Shear modulus, by material and method

bcc Rb
- calculated, PET-OMat-S (machine-learned potential): 0.55 GPa
- calculated, PBEsol+D3: 1.33 GPa
- calculated, optB88-vdW: 2.32 GPa
- calculated, DFT (LDA): 0.95 GPa
- calculated, WC: 2.96 GPa
- calculated, DFT (r2SCAN): 0.91 GPa
- calculated, DFT (PBEsol): 0.94 GPa
- calculated, rev-vdW-DF2: 0.98 GPa
- lab: 0.91 GPa (bcc)
- lab: 0.912 GPa (bcc (A2))

CsCl-type CsI (Pm-3m)
- calculated, PBE+D3(BJ): 7.54 GPa
- calculated, HSE06+D3: 9.29 GPa
- calculated, r²SCAN+rVV10: 9.1 GPa
- calculated, DFT (PBE): 5.48 GPa
- calculated, DFT (r2SCAN): 7.47 GPa
- calculated, DFT (LDA): 10.1 GPa
- calculated, BLYP: 3.54 GPa
- calculated, PBE0: 5.99 GPa
- lab: 7.3 GPa (CsCl type)
- lab: 7.1 GPa (cubic, 293 K, polycrystalline average calculated from single-crystal elastic data)
- lab: 7.24 GPa (CsCl type, 298 K, Hill average of measured single-crystal constants, ultrasonic pulse)

SiO2 (P3121)
- calculated, r²SCAN+rVV10: 45 GPa
- lab: 45 GPa (quartz, isotropic polycrystalline average)
- lab: 44.3 GPa (295 K, Voigt-Reuss-Hill average of measured elastic constants)
- lab: 44.1 GPa (single crystal, Hill average of measured single-crystal constants)
- lab: 45.6 GPa (quartz, isotropic polycrystalline average)

MgSiO3 (I41/a)
- calculated, DFT (r2SCAN): 86 GPa
- lab: 88 GPa (majorite, Brillouin spectroscopy)
- lab: 90 GPa (majorite, 298 K)
- lab: 89.7 GPa (majorite, Brillouin spectroscopy)

orthorhombic MgSiN2 (Pna21)
- calculated, DFT (PBE): 104.7 GPa
- calculated, DFT (r2SCAN): 114 GPa
- calculated, DFT (LDA): 108 GPa
- calculated, DFT (PBEsol): 104 GPa
- calculated, r²SCAN+rVV10: 113 GPa
- calculated, hybrid DFT (HSE06): 114 GPa
- lab: 113 GPa (powder)

Se (P3121)
- calculated, PET-OMat-S+D3(BJ) (machine-learned potential): 14.79 GPa
- calculated, r²SCAN+rVV10: 11.19 GPa
- calculated, PBE+D3: 14.4 GPa
- calculated, DFT (PBEsol): 19.63 GPa
- calculated, PBEsol+D3(BJ): 29.55 GPa
- calculated, DFT (LDA): 26.44 GPa
- calculated, AM05: 11.89 GPa
- calculated, PBE+D4: 21.23 GPa
- lab: 6.46 GPa (gray)
- lab: 9 GPa
- lab: 6.6 GPa (trigonal gray, polycrystal)

dolomite CaMg(CO3)2 (R-3)
- calculated, PBE0: 47.2 GPa
- calculated, HSEsol: 48.8 GPa
- calculated, hybrid DFT (HSE06): 47.1 GPa
- calculated, DFT (PBEsol): 45.88 GPa
- calculated, revPBE: 40.4 GPa
- calculated, PET-OMAD-S (machine-learned potential): 44.52 GPa
- calculated, SCAN: 50.6 GPa
- calculated, DFT (PBE): 43.1 GPa
- lab: 45 GPa (dolomite)
- lab: 45.7 GPa (295 K, Voigt-Reuss-Hill average of measured elastic constants)
- lab: 45.72 GPa (trigonal, 298 K, Hill average from measured single-crystal stiffnesses, ultrasonic pulse)

CsCl (Pm-3m)
- calculated, PET-MAD-S 1.6 (machine-learned potential): 23.62 GPa
- calculated, PBE+D3(BJ): 10.1 GPa
- calculated, DFT (LDA): 14.2 GPa
- lab: 9.91 GPa (CsCl type, 293 K, Hill average from single-crystal constants, ultrasonic pulse)
- lab: 10.1 GPa

YB2C2 (P4/mbm)
- calculated, PET-MAD-S 1.6 (machine-learned potential): 104.1 GPa
- calculated, r²SCAN+rVV10: 133 GPa
- calculated, DFT (r2SCAN): 131 GPa
- calculated, PET-OMAD-S (machine-learned potential): 132.8 GPa
- calculated, DFT (PBEsol): 132.7 GPa
- lab: 87 GPa (polycrystal)

VN (Fm-3m)
- calculated, DFT (PBE): 158.5 GPa
- calculated, PET-OMAD-S (machine-learned potential): 153.4 GPa
- calculated, CHGNet 0.3.0 (machine-learned potential): 12.24 GPa
- calculated, DFT (LDA): 189 GPa
- calculated, r²SCAN+rVV10: 178.8 GPa
- calculated, DFT (r2SCAN): 176.2 GPa
- calculated, DFT (PBEsol): 174.8 GPa
- lab: 142 GPa (NaCl type)

BeAl2O4 (Pnma)
- calculated, PBE0: 162 GPa
- calculated, B3LYP: 156 GPa
- calculated, DFT (PBEsol): 152 GPa
- calculated, hybrid DFT (HSE06): 163 GPa
- calculated, revPBE: 140 GPa
- calculated, DFT (r2SCAN): 163 GPa
- calculated, HSE06+D3: 171 GPa
- calculated, vdW-DF3-opt2: 154 GPa
- lab: 160 GPa (chrysoberyl, single crystal, 298 K, isotropic average)
- lab: 158.58 GPa (olivine, 298 K, Hill average from single-crystal constants, ultrasonic pulse)

BN (F-43m)
- calculated, DFT (PBEsol): 388.5 GPa
- calculated, DFT (LDA): 405.2 GPa
- calculated, revPBE: 373 GPa
- calculated, B3LYP: 404 GPa
- calculated, DFT (r2SCAN): 403 GPa
- calculated, DFT (PBE): 381.6 GPa
- calculated, hybrid DFT (HSE06): 413 GPa
- calculated, PBE0: 413 GPa
- lab: 409 GPa (cubic)
- lab: 405 GPa (cubic, polycrystal, 298 K, binderless sintered, grain size 2-12 um)

TiCo (Pm-3m)
- calculated, DFT (r2SCAN): 87.79 GPa
- calculated, DFT (PBE): 66.72 GPa
- calculated, EAM (force field): 29.99 GPa
- calculated, PET-OMat-S (machine-learned potential): 62.05 GPa
- calculated, DFT (PBEsol): 52.55 GPa
- lab: 54 GPa

α-Cr2O3
- calculated, PBE+U: 109 GPa
- calculated, DFT (LDA): 87.1 GPa
- calculated, DFT (r2SCAN): 118 GPa
- calculated, hybrid DFT (HSE06): 126 GPa
- calculated, DFT (PBE): 99.6 GPa
- calculated, BEEF-vdW: 102 GPa
- calculated, PBE0: 127 GPa
- calculated, DFT (PBEsol): 96.9 GPa
- lab: 129 GPa

trigonal Te (P3221)
- calculated, DFT (PBEsol): 23.54 GPa
- calculated, revPBE+D3(BJ): 28.02 GPa
- calculated, DFT (r2SCAN): 11.45 GPa
- calculated, DFT (LDA): 24.59 GPa
- calculated, PET-MAD-S 1.6 (machine-learned potential): 8.21 GPa
- calculated, PBE+D3(BJ): 23.95 GPa
- calculated, DFT (PBE): 15.55 GPa
- calculated, PBE+D3: 20.73 GPa
- lab: 15.7 GPa (A8)

monoclinic HfO2 (P21/c)
- calculated, DFT (PBE): 98.79 GPa
- calculated, r²SCAN+U: 103 GPa
- calculated, SevenNet-0 (machine-learned potential): 90.47 GPa
- calculated, DFT (r2SCAN): 103 GPa
- calculated, SevenNet-l3i5+D3(BJ) (machine-learned potential): 95.04 GPa
- calculated, DFT (LDA): 106 GPa
- calculated, DFT (PBEsol): 104.8 GPa
- calculated, PET-OMat-S (machine-learned potential): 97.8 GPa
- lab: 109.2 GPa (powder, sonic resonance at room temperature)